{"compound": "BiCd2Ag3O6", "space_group": "C2/m", "system": "(010) biaxial strain, ε = -3%", "method": "HSE06", "strain energy per atom [meV/atom]": 19.95, "average in-plane stress (tensile positive) [GPa]": -6.864}
{"compound": "AlTi2N", "space_group": "P6_3/mmc", "system": "under biaxial strain of +1% in the (0001) plane, other dimensions fixed", "method": "PBEsol", "density of states within about 0.2 eV of the Fermi energy [states/eV per atom]": 0.472, "strain energy per atom [meV/atom]": 3.115, "average in-plane stress (tensile positive) [GPa]": 3.854}
{"compound": "La6N4TeS", "space_group": "C2/m", "method": "r²SCAN", "remark": "without LO-TO splitting", "ω_max(Γ) [cm⁻¹]": 368}
{"compound": "SnSe", "space_group": "P3m1", "method": "rev-vdW-DF2", "cell volume per atom [A^3/atom]": 29.8, "experiment": "SnSe (Fm-3m): volume 27.27 Å³/atom (diffraction)"}